r²SCAN run on CuAl3 (Pm-3n) (remark: without LO-TO splitting) finished: highest-frequency Γ mode without LO–TO splitting = 536 1/cm
WC run on KMg4SbBi2 (P4/mmm), +2.4% uniaxial strain along [001], other dimensions held (remark: without LO-TO splitting) finished: highest-frequency Γ mode without LO–TO splitting = 260 1/cm
PET-MAD-S 1.6 (machine-learned potential) run on Ge5HfN8 (R-3m) (remark: without LO-TO splitting) finished: highest-frequency Γ mode without LO–TO splitting = 876 1/cm
r²SCAN run on SrCaRh4Sn4 (Cmmm), under uniaxial strain of +1.5% in the [001] direction (remark: without LO-TO splitting) finished: highest-frequency Γ mode without LO–TO splitting = 226 1/cm
GGA-PBEsol run on LaTiTaO6 (P-31c), +0.5% biaxial strain in the (0001) plane (remark: without LO-TO splitting) finished: highest-frequency Γ mode without LO–TO splitting = 738 1/cm
r²SCAN run on ordered TiSi0.5Sn0.5 (I-4m2), in the Ti2AlSn lattice (remark: without LO-TO splitting) finished: highest-frequency Γ mode without LO–TO splitting = 277 1/cm
r²SCAN run on delafossite silver aluminate (R-3m), +0.8% isotropic strain within the (0001) plane (remark: without LO-TO splitting) finished: highest-frequency Γ mode without LO–TO splitting = 707 1/cm [experiment: unstrained AgAlO2 (3-layer polytype, R-3m): highest zone-centre phonon 711 cm⁻¹ (powder, Raman)]
r²SCAN run on Mo2Sn3Sb (Fmm2) (remark: without LO-TO splitting) finished: highest-frequency Γ mode without LO–TO splitting = 223 1/cm
r²SCAN run on Y2ZrN3 (P-3m1), at 8 GPa (remark: without LO-TO splitting) finished: highest-frequency Γ mode without LO–TO splitting = 533 1/cm
GGA-PBEsol run on Zr3MoIr2 (Cmmm), in the Ti3MoIr2 lattice (remark: without LO-TO splitting) finished: highest-frequency Γ mode without LO–TO splitting = 307 1/cm
GGA-PBEsol run on LiSrAs (P4/nmm) (remark: without LO-TO splitting) finished: highest-frequency Γ mode without LO–TO splitting = 392 1/cm
MACE-MPA-0+D3(BJ) (machine-learned potential) run on α-nitrogen (Pa-3), at a pressure of 2 GPa (remark: without LO-TO splitting) finished: highest-frequency Γ mode without LO–TO splitting = 2427 1/cm [experiment: N2 (Pa-3) at ambient pressure: highest zone-centre phonon 2328 cm⁻¹ (Raman)]